First-principles data

fcc Pd by DFT-LDA => volume 14.2 Å³ per atom [measured: volume = 14.75 Å³/atom (diffraction)]
tetragonal TiZrSr₂O₆ (space group I4/m, #87), +1.5% biaxial strain in the (001) plane by DFT (PBE) => volume 13.5 Å³ per atom